Calculated properties

When Li2TiP2 [P-3m1] is calculated with r2SCAN, the theoretical E_g is 0.0 eV. We ran HSE06 on monoclinic Lu₂(CN₂)₃ [C2/m, No. 12] and found that its theoretical E_g is 4.8 eV. When cubic In₃TaTe₄ [I-43m, No. 217] is calculated with HSE06, the theoretical E_g is 1.5 eV. When rhombohedral AgZnAlO₃ [R3m, No. 160] is calculated with r2SCAN, the theoretical E_g is 1.6 eV. We ran HSE06+D3 on wurtz-stannite AgCd₂GaSe₄ [Pmn2₁, No. 31] and found that its theoretical E_g is 1.6 eV. Experimentally, it has a band gap of 1.7 eV (293 K, optical absorption edge). When CsAuSe [P63/mmc] is calculated with HSE06, the theoretical E_g is 0.0 eV. We ran HSE06 on orthorhombic BaCdO₂ [Cmcm, No. 63] and found that its theoretical E_g is 2.4 eV. We ran r2SCAN+rVV10 on LaNi2Ge2 [I4/mmm] and found that its theoretical E_g is 0.0 eV. In experiments on it, the band gap is 0 eV (a metal, no gap). When rhombohedral Y₂O₂IBr [R3m, No. 160] is calculated with HSE06, the theoretical E_g is 3.2 eV. We ran HSE06 on cubic K₂MgGeCl₆ [Fm-3m, No. 225] and found that its theoretical E_g is 4.0 eV. When tetragonal Rb₂CaH₄ [I4/mmm, No. 139] is calculated with r2SCAN, the theoretical E_g is 3.8 eV. When otavite (CdCO3) [R-3c] is calculated with HSE06, the theoretical E_g is 4.8 eV. When monoclinic K₂SnGeH₆ [P2₁/m, No. 11] is calculated with G0W0 with spin-orbit coupling, the theoretical E_g is 3.8 eV. When tetragonal TlHgTaS₄ [I-4, No. 82] is calculated with PBE, the theoretical E_g is 0.8 eV. We ran HSE06 on cubic Na₂TlSbS₃ [P2₁3, No. 198] and found that its theoretical E_g is 2.4 eV. When orthorhombic HgNbS₂ [Pmc2₁, No. 26] is calculated with r2SCAN+rVV10, the theoretical E_g is 0.0 eV. We ran HSE06 on trigonal Cu₂ZrCl₆ [P-3, No. 147] and found that its theoretical E_g is 3.0 eV. We ran r2SCAN on trigonal BaSn₂S₂ [P-3m1, No. 164] and found that its theoretical E_g is 0.0 eV. We ran GW (G0W0 from r2SCAN) on tetragonal Na₂SrSbH [I4/mcm, No. 140] (start: r²SCAN) and found that its theoretical E_g is 1.4 eV. We ran HSE06 on hexagonal CaAl₂P₂ [P6₃/mmc, No. 194] and found that its theoretical E_g is 0.8 eV. When rhombohedral LiBiS₂ [R-3m, No. 166] is calculated with r2SCAN, the theoretical E_g is 1.8 eV. When rhombohedral Cu₂InGaO₄ [R-3m, No. 166] is calculated with HSE06, the theoretical E_g is 1.9 eV. When Ba2RuH6 [Fm-3m] is calculated with HSE06, the theoretical E_g is 3.2 eV. We ran DD-RSH-CAM with spin-orbit coupling on monoclinic Cd₇In₂Te₁₀ [C2, No. 5] and found that its theoretical E_g is 1.5 eV.